Calculated properties

Tl$_2$TiF$_6$ (space group P-3m1); PBE0; computed energy band gap 6.41 eV
Cu$_2$ZnSnS$_4$ (space group Pm); r²SCAN; bulk elastic modulus 70 GPa; vs experiment: Cu2ZnSnS4 (ordered kesterite, I-4): bulk modulus 74 GPa (300 K, high-pressure powder XRD)
cubic AlP, treated as non-magnetic; r²SCAN; density ρ 2.34 g/cm³; cohesive energy (E$_{coh}$) 4.23 eV atom⁻¹; vs experiment: AlP (zincblende, F-43m): density 2.38 g/cm³, cohesive energy 198 kcal/mol
VCo$_5$Pt$_2$ (space group Pmmn); PBEsol+DMFT at 600 K with a fixed double counting; magnetic-ion character at the poorer band edge in DMFT, set to 0 if gapless or if a wide band determines the gap 0.0 %
Ca4LaMg4In (space group P4/mmm); GGA-PBE; cell volume per atom 30.7 Å³/atom
CsAuTe (space group P63/mmc); r2SCAN+rVV10; magnetization M 0.00 μB/atom
YCo$_2$Si$_5$ (space group P4mm); r²SCAN; density ρ 5.03 g/cm³; cohesive energy (E$_{coh}$) 5.07 eV atom⁻¹; density of states at the Fermi level 0.238 per eV per atom
Li$_4$Co$_7$O$_{14}$ (space group C2/m); r2SCAN+U; formation energy per atom -1.41 eV atom⁻¹
LaPt$_2$Si$_2$ (space group P4/nmm); r²SCAN; bulk elastic modulus 147 GPa
Pb$_3$Ni$_2$O$_4$(PO$_4$)$_2$ (space group C2/m); r2SCAN+U; formation energy per atom -1.68 eV atom⁻¹
ZrTi$_2$Cr$_3$Ge$_3$ (space group Amm2), double counting: fixed, kelvin: 600; PBEsol+DMFT at 600 K with a fixed double counting; magnetic-ion character at the poorer band edge in DMFT, set to 0 if gapless or if a wide band determines the gap 0.0 %
Gd$_{15}$YO$_{20}$Se$_4$ (space group P3m1); r²SCAN (remark: the magnetic order is undecided); maximum on-site magnetic moment 6.85 Bohr magnetons; μ_0M_s 0.13 T; E(lowest non-FM order) − E(FM) -4 meV per magnetic atom
MnReO$_4$ (space group C2/m); r2SCAN+U; formation energy per atom -1.94 eV atom⁻¹
Li$_4$BN$_2$I (space group I4$_1$/amd); HSE; computed minimum direct band gap 3.56 eV
RbAlF$_4$ (space group P4/mmm); HSE; computed energy band gap 9.41 eV
RaWO$_4$ (space group I4$_1$/a), gap: HSE06; the Bethe-Salpeter equation (on r2SCAN's bands, from HSE06's gap); optical gap (first bright exciton, based on the HSE06 fundamental gap) 4.53 eV
(C2H8N)2(Br2)Br2 (space group Pbam); r2SCAN+D4; magnetization M 0.00 μB/atom
LiCa$_4$ (space group R-3m); r2SCAN+rVV10; cell volume per atom 39.4 Å³/atom
Li2BO2F (space group Pmc21); HSE; magnetization M 0.00 μB/atom
Au3IrI6 (space group P312); r2SCAN+D4; density ρ 7.82 g/cm³; energy relative to the most stable decomposition products 24 meV per atom
epsilon carbide (Fe$_3$C); r²SCAN; formation energy per atom 0.15 eV atom⁻¹; vs experiment: Fe3C (Pnma): formation enthalpy 21 kJ/mol, or 0.0544 eV/atom (298 K)
post-perovskite CaRuO$_3$; r²SCAN; density ρ 5.63 g/cm³; energy relative to the most stable decomposition products -26 meV per atom; cohesive energy (E$_{coh}$) 5.45 eV atom⁻¹
epsilon-FeO(OH); r2SCAN+U fit to orders, Monte Carlo; antiferromagnetic ordering temperature T_N by total-energy mapping 490 K; vs experiment: FeO(OH) (goethite, Pnma): Néel temperature 400 K (approximate)
Cs$_4$Ag$_4$Te$_3$Cl$_2$ (space group P3m1); HSE; computed minimum direct band gap 1.21 eV